DFT results

Crystal & Space group & Case & Functional & Phonon resistivity ρph perpendicular to c at T = 300 K [μΩ-cm] & ρph(300 K) along c [μΩ-cm] & Electron-phonon mass enhancement parameter λ & Electronic mean free path ℓ at 300 K [nm] & measured \\
\hline
HfV3Al2C2 & P3m1 & - & DFT-r2SCAN & 24.94 & 64.24 & 0.317 & 5.620 & - \\
TiMg & No. 129 & - & DFT-PBEsol & 23.10 & 43.13 & 0.352 & 9.959 & - \\
ZrPd2Sn & No. 194 & - & DFT-r2SCAN & 34.37 & 121.0 & 0.700 & 4.726 & ZrPd2Sn (I4/mmm): electron–phonon coupling constant = 0.49 (by McMillan's formula, inverted McMillan formula from Tc and the Debye temperature) \\
Ti2Si & No. 129 & - & DFT-r2SCAN & 38.01 & 75.41 & 0.545 & 3.081 & - \\
WPt3 & No. 139 & - & DFT-r2SCAN & 15.20 & 27.38 & 0.392 & 6.030 & - \\
ZrIr2Ga & No. 123 & - & DFT-r2SCAN & 23.75 & 5.586 & 0.238 & 15.19 & - \\
ZrNb3C2N2 & No. 156 & same cell size and shape as TaNb3C2N2 & DFT-r2SCAN & 49.97 & 608.4 & 0.890 & 2.126 & - \\
La2CuAl7 & No. 99 & - & DFT-PBEsol & 30.34 & 36.49 & 0.247 & 9.730 & - \\
Ir5In & No. 189 & - & DFT-r2SCAN & 36.35 & 25.29 & 0.383 & 4.192 & - \\
TaTi2AlB8 & No. 191 & - & DFT-r2SCAN & 13.87 & 21.54 & 0.347 & 11.59 & - \\
TiRhCuSi2 & No. 119 & same cell size and shape as ZrRhCuSi2 & DFT-PBEsol & 50.43 & 43.23 & 0.404 & 3.808 & - \\
WRuNi2 & No. 123 & - & DFT-r2SCAN & 20.62 & 18.57 & 0.333 & 7.647 & - \\
bcc molybdenum & - & uniaxial strain ε = -3% along [001] & DFT-PBEsol & 5.415 & 5.219 & 0.438 & 12.26 & unstrained Mo (bcc, Im-3m): resistivity = 5.4 μΩ cm (293 K), electron–phonon coupling constant = 0.41 (by McMillan's formula, from McMillan equation with mu* = 0.13) \\
Ti2AlC & No. 166 & - & DFT-PBEsol & 11.60 & 48.64 & 0.191 & 11.99 & Ti2AlC (P63/mmc): resistivity = 40 μΩ cm (ceramic), resistivity = 36 μΩ cm (295 K) \\
CoAl5 & No. 123 & - & DFT-r2SCAN & 6.144 & 10.36 & 0.301 & 15.20 & - \\
ScPt6Al & No. 123 & - & DFT-r2SCAN & 21.30 & 24.08 & 0.373 & 5.937 & - \\